DFT results

When BaAu in R-3m is calculated with GGA-PBEsol, the elastic constant C44 is 4.25 GPa, the Drude plasma energy (in the basal plane) is 2.715 eV, the resistivity times mean free path, ρλ (mean over directions) is 34.06 10⁻¹⁶ Ω m², the resistivity times mean free path, ρλ (in the basal plane) is 34.98 10⁻¹⁶ Ω m², the resistivity times mean free path, ρλ (along c) is 32.36 10⁻¹⁶ Ω m² and the Poisson's ratio (Hill average) is 0.334.
When cubic Mg₂SiO₄ (magnesium orthosilicate) in No. 227 ((001) in-plane biaxial strain of -3.6%) is calculated with optPBE-vdW, the volume is 9.2 Å³/atom. In experiments on unstrained Mg2SiO4 (Fd-3m), the volume is 9.36 Å³/atom (diffraction).
We ran optB88-vdW on hexagonal Ag1 As1 La1 in No. 194 and found that its density of states within about 0.2 eV of the Fermi level is 0.817 states/eV per atom.
When YTiN2 in R-3m is calculated with GGA-PBEsol, the volume is 11.5 Å³/atom.
When HfTiNb8 in Cmmm (+1.5% biaxial strain in the (010) plane) is calculated with HSE03, the density of states within about 0.2 eV of the Fermi level is 1.247 states/eV per atom and the mean in-plane stress, positive in tension is 1.610 GPa.
We ran r2SCAN+D3(BJ) on rhombohedral AlCl₃ (aluminum chloride) in No. 148 (under 1.5 GPa) (remark: without LO-TO splitting) and found that its highest zone-center phonon frequency is 454 cm-1.
When tetragonal Hf3 Mo1 N4 in No. 139 is calculated with r2SCAN+SOC, the density of states within about 0.2 eV of the Fermi level is 0.490 states/eV per atom.
When AgIrS2 in R-3m is calculated with HSE, the calculated smallest direct gap is 2.182 eV.